Simulation summary

r2SCAN meta-GGA gives TaPd3 (space group P63/mmc) a formation energy per atom of -0.44 eV atom⁻¹. In experiments on TaPd3 (I4/mmm), the formation enthalpy is -144.4 kJ/mol (direct synthesis calorimetry at 1473 K).
r2SCAN meta-GGA predicts that In₂Mo₃O₁₂ (space group C2/c) has a bulk modulus of 39 GPa.
r²SCAN+rVV10 gives In₄SbAsP₂ (space group I4̄2m) a calculated Eg of 0.36 eV.
r2SCAN meta-GGA gives CsNiCu₅AlGe₂ (space group P3m1) a formation energy per atom of -0.11 eV atom⁻¹.